First-principles data

formula; space group; system; method; remark; result; observed
hexagonal Co3N; -; +1.5% uniaxial strain along [0001]; MACE-MPA-0 (machine-learned potential); -; "energy relative to the unstrained cell 1.468 meV/atom; uniaxial stress, positive in tension 3.325 GPa"; -
Ga6P3SbAs2; Cm, monoclinic; -; DFT-PBEsol; doubtful: the gap is so narrow that the bands may be inverted; electron effective mass 0.08 m_e; -
Mg2Cu3As; R-3m; -; MACE-MPA-0 (machine-learned potential); -; lowest optical phonon at the zone centre (negative if imaginary) 75.00 cm⁻¹; -
Hf2ZrN; Cmmm, orthorhombic; -1.2% uniaxial strain along [010]; r2SCAN+rVV10; -; "density of states within about 0.2 eV of the Fermi level 0.409 states/eV per atom; mean Fermi velocity 4.380 10⁵ m/s; energy relative to the unstrained cell 1.834 meV/atom; uniaxial stress, positive in tension -2.849 GPa"; -
Au2CuZn; P4/mmm, tetragonal; -; PBEsol+SOC; doubtful; mean Fermi velocity 10.90 10⁵ m/s; -
SnGeSe2; Cm; -; r2SCAN+rVV10; -; volume 30.1 Å³/atom; -
stannite Cu2CdGeSe4; I-42m, tetragonal; -; PET-OMAD-S (machine-learned potential); without LO-TO splitting; highest zone-center phonon 259 cm-1; Cu2CdGeSe4 (Pmn21): highest zone-centre phonon 277 cm⁻¹ (powder, 295 K, micro-Raman)
HfAsP; P4/nmm, tetragonal; -; DFT (r2SCAN); -; "density of states within about 0.2 eV of the Fermi level 0.327 states/eV per atom; Drude plasma energy (mean over directions) 5.108 eV; Drude plasma energy (in the basal plane) 6.022 eV; Drude plasma energy (along c) 2.399 eV; resistivity times mean free path, ρλ (mean over directions) 14.58 10⁻¹⁶ Ω m²; resistivity times mean free path, ρλ (in the basal plane) 10.76 10⁻¹⁶ Ω m²"; -
HfSnPtSe6; R3, rhombohedral; +2.4% biaxial strain in the (0001) plane, other dimensions held; HSE06+D3(BJ); -; "calculated smallest direct gap 1.548 eV; energy relative to the unstrained cell 11.79 meV/atom; mean in-plane stress, positive in tension 3.222 GPa"; -
LiHSe; Ama2, orthorhombic; -; DFT (r2SCAN); -; calculated band gap 3.15 eV; -
ordered SrS0.75Se0.25; Pm-3m, cubic; -; DFT-PBEsol; without LO-TO splitting; highest zone-center phonon 200 cm-1; -
TaRuAl; I4mm, tetragonal; -; DFT-PBEsol; -; resistivity at 300 K 33.4 μΩ cm; -
Sr2KTl3O4; Cm, monoclinic; -; rVV10; -; "hole mass (harmonic mean over directions) 0.629 m_e; shear modulus (Hill average) 16.74 GPa; Young's modulus (Hill average) 43.58 GPa; highest zone-centre vibration of the computed cell 405.1 cm⁻¹; energy of mixing from SrTl2O2 and SrK2O2 in the R-3m structure -61.70 meV/atom; Poisson's ratio (Hill average) 0.302"; -
LaPO4; I41/a, tetragonal; -; DFT-PBEsol; -; "elastic constant C33 204.3 GPa; elastic constant C44 53.20 GPa; Poisson's ratio (Hill average) 0.366; longitudinal speed of sound in a polycrystal 6.240 km/s; transverse speed of sound in a polycrystal 2.872 km/s; elastic Debye temperature 418.7 K"; LaPO4 (monazite, P21/c): Poisson's ratio 0.28
Ca4N2ClI; P-6m2, hexagonal; at 2 GPa; DFT (r2SCAN); -; lowest optical phonon at the zone centre (negative if imaginary) 69.31 cm⁻¹; -
B1 GaN; -; +4.5% biaxial strain in the (110) plane, other dimensions held; hybrid DFT (HSE06); -; calculated band gap 1.04 eV; unstrained GaN (wurtzite, P63mc): band gap 3.4 eV (at Γ)
Mg2Pb2SnS5; R3m, rhombohedral; +1.2% uniaxial strain along [0001]; MACE-MPA-0 (machine-learned potential); -; lowest optical phonon at the zone centre (negative if imaginary) 29.16 cm⁻¹; -
Ge4SnSSe4; R3m; -; DFT-PBEsol; doubtful: it relaxed to a cell whose proportions differ from the given one's by over 8%; lowest optical phonon at the zone centre (negative if imaginary) 45.77 cm⁻¹; -
CaZn2Sn; Fm-3m; -; r2SCAN+rVV10; -; formation energy -0.21 eV/atom; -
ScPt2Ga; P4/mmm, tetragonal; -; TM; -; "density of states within about 0.2 eV of the Fermi level 0.345 states/eV per atom; mean Fermi velocity 6.811 10⁵ m/s"; -
RbCu3TeSe; P3m1, trigonal; -; MACE-MPA-0 (machine-learned potential); without LO-TO splitting; highest zone-center phonon 310 cm-1; -
ZnInF6; R-3, rhombohedral; +3.6% shear strain between [0001] and [1-100]; TM; -; density of states within about 0.2 eV of the Fermi level 0.918 states/eV per atom; -
Mg6Te5S; Pm, monoclinic; -; EV93; -; hole mass (harmonic mean over directions) 0.609 m_e; -
LiNi2P2; I4/mmm, tetragonal; +1.5% biaxial strain in the (001) plane; hybrid DFT (HSE06); -; volume 12.9 Å³/atom; unstrained LiNi2P2 (I4/mmm): volume 13.04 Å³/atom (diffraction)